Compound & Symmetry & Theory & Atomic volume [Å³/atom] & lab value \\
\hline
CaSrBaF6 & P3m1 & DFT (r2SCAN) & 16 & - \\
SnGeO2 & P21 & vdW-DF3-opt2 & 18 & - \\
Pd4Se & Cmcm & DFT (r2SCAN) & 18 & - \\
NbZrCa2Sb2 & P-4m2 & DFT (r2SCAN) & 26 & - \\
lithium calcium aluminum fluoride & P-31c & DFT (r2SCAN) & 12 & volume = 11.57 Å³/atom (diffraction) \\
OsScSi & P4/nmm & DFT (r2SCAN) & 17 & - \\
TiLiON & P-3m1 & r²SCAN+rVV10 & 10 & - \\
Zn4KP3 & R-3m & DFT (r2SCAN) & 20 & volume = 20.19 Å³/atom (200 K, diffraction) \\
Sillén-type BiBaO2Br & - & r²SCAN+rVV10 & 23 & - \\
Sn2InPtLa & P4/nmm & DFT-PBEsol & 25 & - \\
Hf4NaSiSb2 & I4/mcm & DFT (r2SCAN) & 20 & - \\
BiPt2Mg2Sb & R3m & DFT (r2SCAN) & 22 & - \\